According to PBEsol, cubic RuCo₂Ga (space group Fm-3m) (remark: without LO-TO splitting) has a highest zone-center phonon frequency of 234 cm-1.
At the PET-OMAD-S (machine-learned potential) level, AlB2-type ScB₂ shows a shear modulus (Hill average) of 181.2 GPa, a Young's modulus (Hill average) of 405.8 GPa, an elastic constant C11 of 472.1 GPa, an elastic constant C12 of 53.68 GPa, an elastic constant C13 of 60.22 GPa and an elastic constant C33 of 328.7 GPa. Experimentally, it has a Young's modulus of 480 GPa (experiment quoted from Levchenko et al.).
According to r2SCAN+D3(BJ), trigonal ordered NbS₀.₇₅Se₁.₂₅ (space group P3m1) has a volume of 21.3 Å³/atom.
According to r2SCAN, trigonal Ta₂Si (space group P-3m1) has a lowest optical phonon at the zone centre (negative if imaginary) of 117.6 cm⁻¹.
At the MACE-MPA-0 (machine-learned potential) level, tetragonal ScPt₂Cd (space group I-4m2) shows a lowest optical phonon at the zone centre (negative if imaginary) of 74.93 cm⁻¹.
At the r2SCAN level, rhombohedral La₂RuCu₃ (space group R-3m) shows a phonon-limited resistivity at 300 K of 104.4 μΩ cm.
According to PBEsol, orthorhombic AuBiOTe (space group Cmme) has a bulk modulus of 80 GPa.
At the vdW-DF-cx level, ZrSe2 (space group R-3m) shows a volume of 26.2 Å³/atom.
At the HSE12+SOC level, orthorhombic Ca₆PtAg (space group Amm2) (+2.25% strain applied along the [010] axis) shows a theoretical band gap of 0.00 eV.
According to LDA, tetragonal CaPdAu₆ (space group I4/mmm) has a density of states within about 0.2 eV of the Fermi level of 0.262 states/eV per atom.
According to r2SCAN, monoclinic C₄Nb₅Mo₃ (space group Cm) has a formation energy of -0.45 eV/atom.
According to r2SCAN, tetragonal CaAlYZn (space group P4mm) has a formation energy of -0.33 eV/atom.